First-principles data

crystal	symmetry	case	method	remark	result	expt.
MoAl5	P6_322	-	revTPSS	-	average DOS within approximately ±0.4 eV of the Fermi level 0.199 states/eV per atom	-
Si4GeC3	P-43m	-	PW91	doubtful	average DOS within approximately ±0.4 eV of the Fermi level 0.117 states/eV per atom	-
CuAu-type NiPt	-	-	r2SCAN	-	average DOS within approximately ±0.4 eV of the Fermi level 1.038 states/eV per atom; spin polarization near E_F -62.61 %; largest atomic spin magnetic moment 1.004 μ_B	Ni0.5Pt0.5 (alloy, Fm-3m): ordered moment 0.28 μB (for Ni, magnetic diffuse neutron scattering)
ordered Hf0.75Zr0.25N	Imm2	Bi incorporated on the Hf sublattice (BiHf) (site 2 of 2), 16.7% Bi substitution	PBE	-	average DOS within approximately ±0.4 eV of the Fermi level 0.273 states/eV per atom	-
AgAl3	Cmmm	Cu substituting for Ag, 1 in 8	LDA	-	average DOS within approximately ±0.4 eV of the Fermi level 0.355 states/eV per atom	-
TaWMoN3	R3	neutral Mo vacancy, 24-atom cell	MS2	-	average DOS within approximately ±0.4 eV of the Fermi level 0.263 states/eV per atom	-
Pt5TlSi	P4/mmm	In incorporated on the Tl sublattice (InTl), 1 in every 4, with +2.25% equibiaxial strain parallel to (001) in the ordered crystal's frame	PBEsol	doubtful	average DOS within approximately ±0.4 eV of the Fermi level 0.458 states/eV per atom	-
W6MoN7	P-6m2	-	r2SCAN+D3(BJ)-ATM	-	average DOS within approximately ±0.4 eV of the Fermi level 0.503 states/eV per atom	-
ordered ReS1.5Se0.5	Pm	-	revTPSS	-	average DOS within approximately ±0.4 eV of the Fermi level 0.292 states/eV per atom	-
Si11C	Cm	neutral Si-site vacancy (VSi) (site 2 of 11), 36-atom supercell	revPBE	-	average DOS within approximately ±0.4 eV of the Fermi level 0.138 states/eV per atom	-
LaIrSi3	I4mm	neutral interstitial O (O_i), 25-atom supercell	PBEsol	-	average DOS within approximately ±0.4 eV of the Fermi level 0.302 states/eV per atom	-
TiMoSe4	P-6m2	-	GFN1-xTB (tight binding)	doubtful: it relaxed to a cell whose proportions differ from the given one's by over 8%	average DOS within approximately ±0.4 eV of the Fermi level 0.679 states/eV per atom	-
ZrHf5C5N	Cm	-	PBEsol	-	average DOS within approximately ±0.4 eV of the Fermi level 0.155 states/eV per atom; mixing energy relative to ZrHf5N6 and ZrHf5C6 in the C2/m structure -34.48 meV per atom	-
Cu2Sb	P4/nmm	Ge incorporated on the Sb sublattice (GeSb), substituted fraction x = 1/8	LDA	-	average DOS within approximately ±0.4 eV of the Fermi level 0.300 states/eV per atom	-
ordered Ge0.5SiSn0.5C	I-4m2	Bi incorporated on the Sn sublattice (BiSn), substituted fraction x = 1/5	r2SCAN	-	average DOS within approximately ±0.4 eV of the Fermi level 0.142 states/eV per atom	-
ZrNbFe4	F-43m	neutral Nb on the Fe site (NbFe), 24-atom supercell	PBE	-	average DOS within approximately ±0.4 eV of the Fermi level 1.174 states/eV per atom; spin polarization near E_F -10.63 %; largest atomic spin magnetic moment 1.679 μ_B	-